Compound	Space group	System	Method	Remark	Total magnetic moment per atom [μB per atom]	measured
hexagonal Fe3Sn	-	(0001) in-plane biaxial strain of -2.4%	DFT (PBEsol)	-	1.61	Fe3Sn (P63/mmc): net moment 1.7 μB/atom (at 2 K, by SQUID magnetometry, on a single crystal)
PrGaSe2	Pm	-	PBEsol+SOC	-	0.49	-
FePtMnNi5	P4/mmm	-	HSE06 hybrid DFT	-	1.44	-
KDyTe2	R-3m	-	DFT (PBEsol)	-	1.23	-
FeRh3Al2	P4/mmm	-1.5% uniaxial deformation along [100]	PBEsol+SOC	-	0.68	-
Gd3RbNa2S6	C2/m	-	B3PW91	-	1.75	-
Sr8Co3Ru	Pm-3m	-	DFT (PBEsol)	doubtful	0.18	-
TiPd5Si4	P4/mmm	on the lattice of TiRu5Si4	HSE06 hybrid DFT	-	0.10	-
CdMnS2	Pmm2	-	r2SCAN meta-GGA	not the ground state	1.25	-
NbCoSi	F-43m	on the lattice of VCoSi	EV93	-	0.00	-
Ni3Cu2Pt	C2/m	-	DFT (PBEsol)	-	0.25	-
Sr2CrSbO6	C2/m	-	HISS	-	0.30	-